At the DFT (PBE) level, MnFe$_2$ intermetallic [Fmmm, #69] ((010) plane strained biaxially by +0.8%) shows a density of states N(E) averaged over approximately E$_F$ ± 0.2 eV of 1.162 states/eV per atom, an average v$_F$ of 3.014 10⁵ m/s, a degree of spin polarisation around E$_F$ of 48.34 %, a highest spin moment of any atom of 2.173 μB, an E$_{strained}$ − E$_{unstrained}$ of 1.663 meV per atom and a mean in-plane normal stress in the tension-positive convention of 2.880 GPa.

According to SCAN, chromium diantimonide [Pnnm, #58] has a density of states N(E) averaged over approximately E$_F$ ± 0.2 eV of 0.304 states/eV per atom, a degree of spin polarisation around E$_F$ of -31.33 % and a highest spin moment of any atom of 3.130 μB. In the lab, CrSb2 (Pnnm) shows an ordered moment of 1.94 μB (for Cr, by neutron diffraction).

According to optB88-vdW, zirconium tungsten carbide (ZrWC$_2$) [P$\bar{6}$m2, #187] (uniaxially strained by -1.2% along [1$\bar{1}$00]) has a density of states N(E) averaged over approximately E$_F$ ± 0.2 eV of 0.625 states/eV per atom and an average v$_F$ of 3.136 10⁵ m/s.

At the MS2 level, delta-titanium(III) nitride shows a density of states N(E) averaged over approximately E$_F$ ± 0.2 eV of 0.390 states/eV per atom and an average v$_F$ of 7.616 10⁵ m/s.

According to DFT (PBEsol), B2 CoFe [Pm-3m] has a density of states N(E) averaged over approximately E$_F$ ± 0.2 eV of 0.691 states/eV per atom, an average v$_F$ of 3.980 10⁵ m/s, a degree of spin polarisation around E$_F$ of -56.60 %, a highest spin moment of any atom of 2.800 μB and a relative total energy (Amm2 phase taken as zero) of -48.70 meV per atom. Experimentally, CoFe (Pm-3m) has an ordered moment of 2.9 μB (for Fe).

At the PW91 level, SnTe [P63/mmc] shows a density of states N(E) averaged over approximately E$_F$ ± 0.2 eV of 0.158 states/eV per atom and an average v$_F$ of 5.998 10⁵ m/s.

At the SCAN level, Hf2ZrRuN4 [Pmmm] (on the lattice of Hf2TiRuN4) shows a density of states N(E) averaged over approximately E$_F$ ± 0.2 eV of 0.330 states/eV per atom.

At the DFT (LDA) level, BaSi2 [P6/mmm] shows a density of states N(E) averaged over approximately E$_F$ ± 0.2 eV of 0.631 states/eV per atom and an average v$_F$ of 5.460 10⁵ m/s.

At the DFT (PBEsol) level, AgCuSn intermetallic [P3m1, #156] (at the lattice parameters of AgCuAl) shows a density of states N(E) averaged over approximately E$_F$ ± 0.2 eV of 0.238 states/eV per atom.

According to PW91, WN [Fm-3m] has a density of states N(E) averaged over approximately E$_F$ ± 0.2 eV of 0.658 states/eV per atom and an average v$_F$ of 8.126 10⁵ m/s.

At the RPBE level, platinum palladium silicide (PtPdSi) [Pm, #6] shows a density of states N(E) averaged over approximately E$_F$ ± 0.2 eV of 0.212 states/eV per atom.

According to DFT (r2SCAN), scandium ruthenium cobalt carbide (Sc$_2$Ru$_3$Co$_3$C$_2$) [P$\bar{4}$m2, #115] has a density of states N(E) averaged over approximately E$_F$ ± 0.2 eV of 0.500 states/eV per atom.

At the DFT (LDA) level, ordered TiSi$_{0.5}$Ge$_{0.5}$ [Pmma, #51] ((010) plane strained biaxially by +2%) shows a density of states N(E) averaged over approximately E$_F$ ± 0.2 eV of 0.663 states/eV per atom and a mean in-plane normal stress in the tension-positive convention of 2.567 GPa.

According to DFT (PBEsol), RhCu3 [Cmmm] (+1.5% biaxial strain in the (001) plane) has a density of states N(E) averaged over approximately E$_F$ ± 0.2 eV of 0.733 states/eV per atom, an average v$_F$ of 3.825 10⁵ m/s, an E$_{strained}$ − E$_{unstrained}$ of 4.330 meV per atom and a mean in-plane normal stress in the tension-positive convention of 4.154 GPa.

At the DFT (LDA) level, ZrN [P63/mmc] (+1% uniaxial strain along [0001], other dimensions held) shows a density of states N(E) averaged over approximately E$_F$ ± 0.2 eV of 0.275 states/eV per atom.

According to DFT (PBE), FeOsSb$_3$As [Pm, #6] (uniaxially strained by +1.5% along [010]) has a density of states N(E) averaged over approximately E$_F$ ± 0.2 eV of 0.362 states/eV per atom and an applied uniaxial stress (σ > 0 for tension) of 2.218 GPa.

At the r2SCAN+rVV10 level, AgSb$_2$AlTe$_5$ [P3m1, #156] shows a density of states N(E) averaged over approximately E$_F$ ± 0.2 eV of 0.187 states/eV per atom.

At the BLYP level, a sheet of InSbTe3 (+3% biaxial strain in its plane) (remark: doubtful) shows a density of states N(E) averaged over approximately E$_F$ ± 0.2 eV of 0.094 states/eV per atom.

According to DFT (PBE), MnFe$_4$Co$_2$ intermetallic [Fmm2, #42] (+1.6% equibiaxial strain in (001), other strain components zero) has a density of states N(E) averaged over approximately E$_F$ ± 0.2 eV of 0.981 states/eV per atom, a degree of spin polarisation around E$_F$ of -1.84 %, a highest spin moment of any atom of 2.693 μB, an E$_{strained}$ − E$_{unstrained}$ of 8.393 meV per atom and a mean in-plane normal stress in the tension-positive convention of 6.870 GPa.

At the DFT (PBE) level, NiFe intermetallic [I4$_1$/amd, #141] shows a density of states N(E) averaged over approximately E$_F$ ± 0.2 eV of 1.033 states/eV per atom, an average v$_F$ of 2.607 10⁵ m/s, a degree of spin polarisation around E$_F$ of -70.04 %, a highest spin moment of any atom of 2.657 μB, an orientationally averaged unscreened plasma frequency of 5.880 eV and a ħω_p,ab of 5.791 eV. In the lab, NiFe (alloy, Fm-3m) shows an ordered moment of 2.6 μB (for Fe, neutron diffuse scattering).

According to DFT (PBEsol), TaNbCN [R3m] has a density of states N(E) averaged over approximately E$_F$ ± 0.2 eV of 0.307 states/eV per atom and an average v$_F$ of 7.739 10⁵ m/s.

At the r2SCAN+D3(BJ) level, molybdenum rhenium sulfide (MoReS$_4$) [R3m, #160] (P = 6 GPa) shows a density of states N(E) averaged over approximately E$_F$ ± 0.2 eV of 0.630 states/eV per atom.

At the LDA (VWN) level, TiVSi4 [F222] (on the lattice of TiNbSi4) shows a density of states N(E) averaged over approximately E$_F$ ± 0.2 eV of 0.349 states/eV per atom.

At the DFT (LDA) level, PdSn [P63/mmc] shows a density of states N(E) averaged over approximately E$_F$ ± 0.2 eV of 0.498 states/eV per atom and an average v$_F$ of 7.650 10⁵ m/s.

According to DFT (PBEsol), LaFeNi$_4$ intermetallic [P$\bar{6}$m2, #187] has a density of states N(E) averaged over approximately E$_F$ ± 0.2 eV of 1.020 states/eV per atom, a degree of spin polarisation around E$_F$ of -56.97 % and a highest spin moment of any atom of 2.529 μB. As measured, LaFeNi4 (alloy, P6/mmm) has an ordered moment of 2.11 μB (for Fe, 20 K, neutron powder diffraction).

At the DFT (PBE) level, rubidium niobium fluoride (RbNbF$_3$) [Pm$\bar{3}$m, #221] (P = 12 GPa) shows a density of states N(E) averaged over approximately E$_F$ ± 0.2 eV of 1.006 states/eV per atom.

According to rSCAN, Au4AgIn2Sn [Pmm2] has a density of states N(E) averaged over approximately E$_F$ ± 0.2 eV of 0.322 states/eV per atom.

At the WC level, Si$_5$C$_3$Ge$_2$ [R3m, #160] (P = 2.5 GPa) shows a density of states N(E) averaged over approximately E$_F$ ± 0.2 eV of 0.206 states/eV per atom.

According to vdW-DF-cx, hafnium vanadium titanium silicide (HfV$_2$TiSi$_4$) [R3m, #160] (at the lattice parameters of HfTa$_2$TiSi$_4$) has a density of states N(E) averaged over approximately E$_F$ ± 0.2 eV of 0.818 states/eV per atom.

At the DFT (LDA) level, ZrTiSn2 [Pmn21] (-2.25% biaxial strain in the (010) plane, other dimensions held) (remark: doubtful) shows a density of states N(E) averaged over approximately E$_F$ ± 0.2 eV of 0.332 states/eV per atom.

According to DFT (PBE), BaSnO2S [P4/mmm] (remark: doubtful) has a density of states N(E) averaged over approximately E$_F$ ± 0.2 eV of 0.094 states/eV per atom.

According to DFT (PBEsol), titanium niobium oxide (TiNbO$_4$) [I$\bar{4}$m2, #119] (uniaxially strained by -1.6% along [110]) has a density of states N(E) averaged over approximately E$_F$ ± 0.2 eV of 0.633 states/eV per atom, a degree of spin polarisation around E$_F$ of 55.56 %, a highest spin moment of any atom of 0.360 μB, an E$_{strained}$ − E$_{unstrained}$ of 1.229 meV per atom and an applied uniaxial stress (σ > 0 for tension) of -1.923 GPa.